Computed values

Task: estimate the HSE06 result for monoclinic intermetallic Rh4Ni in C2/m, monoclinic.
Answer: calculated band gap 0.00 eV

Task: estimate the r2SCAN result for monoclinic V2S5 (vanadium sulfide) in C2/c, monoclinic.
Answer: lowest optical phonon at the zone centre (negative if imaginary) 107.2 cm⁻¹

In the lab, NbLuO4 (C2/c) shows a = 6.981, b = 10.827, c = 5.041 Å (single crystal, single-crystal X-ray diffraction, on the paper's own axes).
Task: estimate the r2SCAN result for M-fergusonite NbLuO4.
Answer: lattice constant a 7.013 Å, lattice constant b 10.83 Å, lattice constant c 5.053 Å, density 7.746 g/cm³, mean distance to the nearest neighbour 1.945 Å and β of the conventional cell 132.2 °

Q: What does r2SCAN give for trigonal Be2HgZnS4 (beryllium mercury zinc sulfide) in P3m1, trigonal (remark: without LO-TO splitting)?
A: The highest zone-center phonon frequency is 617 cm-1.

Q: What does r2SCAN give for orthorhombic WRu3N4 (tungsten ruthenium nitride) in Pmm2, orthorhombic?
A: The density of states within about 0.2 eV of the Fermi level is 0.598 states/eV per atom.

Q: What does PBEsol give for orthorhombic GaHI in Immm, orthorhombic?
A: The density is 3.826 g/cm³, the mean distance to the nearest neighbour is 2.236 Å, the lattice constant a is 4.498 Å, the lattice constant b is 4.590 Å, the lattice constant c is 16.62 Å and the mean distance from the Ga site to its 9 nearest neighbours is 3.295 Å.

Task: estimate the MS1 result for trigonal Hf2Ta3WC6 (hafnium tantalum tungsten carbide) in P-3m1, trigonal.
Answer: volume 11.3 Å³/atom

Q: What does PBEsol give for tetragonal PdNiGe (palladium nickel germanide) in P4/nmm, tetragonal?
A: The phonon-limited resistivity at 300 K is 11.9 μΩ cm.

Task: estimate the PET-MAD-S 1.6+D3(BJ) (machine-learned potential) result for GaAl4As4Sb in Imm2.
Answer: bulk modulus 65 GPa

Q: What does MACE-MPA-0+D3(BJ) (machine-learned potential) give for hexagonal GaYCO in P63mc, hexagonal?
A: The bulk modulus is 145 GPa.

Task: estimate the HSE06 result for L21 SnFeCo2.
Answer: formation energy -0.23 eV/atom

Task: estimate the mBJ result for Mg3ZnO4 in Pm-3m (at 15 GPa).
Answer: calculated smallest direct gap 6.518 eV

Q: What does HSE06+D3 give for trigonal TiW2O8 (titanium tungsten oxide) in P-3m1, trigonal?
A: The density is 5.295 g/cm³, the mean distance to the nearest neighbour is 1.779 Å, the lattice constant a is 5.648 Å, the lattice constant c is 6.170 Å and the mean distance from the Ti site to its 6 nearest neighbours is 1.929 Å.

Task: estimate the PBEsol result for trigonal BaCa2Sb2 (barium calcium antimonide) in P-3m1, trigonal.
Answer: mean electron effective mass 0.49 m_e

Task: estimate the PBEsol result for Rh3PtGa2 in P2/m (+3% biaxial strain in the (001) plane) (remark: without LO-TO splitting).
Answer: highest zone-center phonon frequency 248 cm-1

Task: estimate the PET-OMat-S (machine-learned potential) result for Ca3BrCl5 in Amm2.
Answer: volume 25.4 Å³/atom